Calculated properties

| Crystal | Space group | System | Functional | Result | experiment |
|---|---|---|---|---|---|
| NbPt2 | Immm | - | DFT-r2SCAN | volume 15.8 Å³ per atom | volume 15.60 Å³/atom (diffraction) |
| sodium thorium molybdenum oxide Na₂ThMoO₆ | No. 36 | - | DD-r2SCANH with spin-orbit coupling | DD-r²SCANH direct–fundamental gap difference Eg,dir − Eg 0.11 eV | - |
| vanadium rhenium nitride V₃Re₄N₅ | No. 187 | - | DFT-r2SCAN | elastic shear modulus 259 GPa; elastic modulus 638 GPa | - |
| KB2C4N2 | P-6m2 | - | DFT-r2SCAN | heat of formation -0.61 eV/atom | - |
| orthorhombic perovskite ScYO₃ | - | (112) surface, against: SiC | band alignment (HSE06, as a correction to r2SCAN) | CBO with respect to cubic SiC (HSE06) 3.28 eV; hole barrier height Φh from cubic-phase SiC (HSE06) 0.87 eV; min(CBO, VBO) vs. cubic SiC (HSE06, most stable face) 0.87 eV | - |
| BaSc2S4 | Pnma | - | DFT-HSE06 | calculated electronic band gap 2.26 eV | - |
| Mg3NiO4 | Cmmm | - | r2SCAN+U | volume 9.2 Å³ per atom | - |
| Pr₂Ni₁₅ intermetallic | No. 166 | - | DFT-r2SCAN | heat of formation -0.09 eV/atom | - |
| InScCu₂Ba₃O₅Te₂ | No. 64 | - | DFT-HSE06 | calculated electronic band gap 1.60 eV | - |
| scandium zirconium nitride Sc₄ZrN₅ | No. 139 | (001) surface | DFT-PBEsol | γ_surf 1.45 J/m2 | - |
| CuMg4O5 | Pnnm | (001) surface | DFT-r2SCAN | γ_surf 1.07 J/m2 | - |
| nickel tungsten oxide NiWO₄ | No. 13 | (120) surface | r2SCAN+U | γ_surf 1.03 J/m2 | - |
| lithium zinc iodide LiZnI₃ | No. 1 | - | r2SCAN+rVV10 | calculated minimum direct energy gap 2.76 eV | - |
| TiV₂Tc₂ intermetallic | No. 123 | (105) surface | DFT-r2SCAN | work function Φ 4.68 eV | - |
| lanthanum uranium oxide LaUO₄ | No. 141 | - | DFT-r2SCAN | magnetization M 0.17 μ_B/atom | - |
| hafnium indium carbide Hf₄In₃C₂ | No. 187 | - | DFT-r2SCAN | elastic shear modulus 75 GPa; elastic modulus 188 GPa | - |